Calculated properties

formula & symmetry & system & measured & method & remark & magnetization M [μB/atom] \\
\hline
NbAlCo & P63/mmc & on the lattice of NbRuCo & - & HSE06 hybrid DFT & doubtful: the cells may be in different spin or electronic states, so their differences needn't come from the stated change & 0.47 \\
orthorhombic BaVS$_3$ & - & - & - & OFR2 & - & 0.14 \\
ScTiCo$_2$ & P4/mmm & - & - & optB86b-vdW & - & 0.22 \\
MnRhCoGe & F$\bar{4}$3m & ε_[111] = +1%, uniaxial & MnRhCoGe (LiMgPdSn-type (Y-type) cubic Heusler, F-43m): saturation moment per atom 1.225 μB (5 K, vibrating sample magnetometry up to 50 kOe) & v2-sregTM & - & 1.25 \\
Co$_2$NiGa & P4/mmm & moments alternating up-down-up-down & - & DFT-LDA & - & 0.00 \\
RuPt$_4$Ni$_3$ & I4/mmm & - & - & AM05 & - & 0.33 \\
FeCo$_4$In$_5$ & P4/mmm & - & - & OFR2 & - & 0.49 \\
MnCo$_2$Zn$_3$ & Cmmm & biaxially strained by +1% in the (001) plane & - & DFT-LDA & - & 0.83 \\
TaNbMn$_2$Cr$_2$ & Imm2 & constrained to the TaNbV$_2$Cr$_2$ lattice & - & DFT (PBEsol) & - & 0.36 \\
Fe$_2$TeSe$_6$ & P4$_2$/mnm & - & - & DFT (PBEsol) & - & 0.40 \\
Al$_3$Co$_4$Ag & P3m1 & - & - & DFT (PBEsol) & - & 0.66 \\
FeTiAs & P$\bar{6}$2m & - & - & PBEsol+SOC & - & 0.53 \\
Ba$_2$Fe$_3$O$_5$ & Immm & - & - & r2SCAN meta-GGA & - & 1.20 \\
LiMnC$_2$O$_6$ & R$\bar{3}$ & - & - & DFT (PBEsol) & - & 0.40 \\
Ca4Mn3Zn & Pmm2 & at 3 GPa & - & DFT (PBEsol) & - & 1.24 \\
CuCrS$_2$ & P6$_3$/mmc & - & - & TASK & - & 0.75 \\
MnFe$_3$Co$_3$Ni & Pmm2 & constrained to the MnFe$_3$Pt$_3$Ni lattice & - & r2SCAN meta-GGA & - & 2.35 \\
La$_3$MnSb$_5$ & P6$_3$/mcm & constrained to the La$_3$TiSb$_5$ lattice & - & EV93 & - & 0.39 \\
tetragonal C2CaCoCr & I-4m2 & UUD spin structure & - & r2SCAN meta-GGA & doubtful & 0.10 \\
Sr$_3$LaRuZnO$_8$ & Amm2 & biaxially strained by +0.8% in the (100) plane & - & DFT (PBEsol) & - & 0.21 \\
γ-MnS & P63mc & at 6 GPa & - & r2SCAN meta-GGA & not the ground state & 1.09 \\
MnCo2In3 & P4/mmm & - & - & DFT (PBEsol) & - & 0.42 \\
CrF$_5$ & C2/m & constrained to the MoF$_5$ lattice & - & DFT-LDA & - & 0.17 \\
TiAg$_5$ & P4/mmm & - & - & r2SCAN meta-GGA & - & 0.23 \\